## InAlN2 (P3m1), C substituting for N (next to 4 Al), 25% C
PBEsol0 results
computed gap between filled and empty levels: 0.000 eV

## NiFe (C2)
PBEsol results
volume: 10.8 Å³/atom
experimental value: NiFe (P4/mmm): volume = 11.49 Å³/atom (diffraction)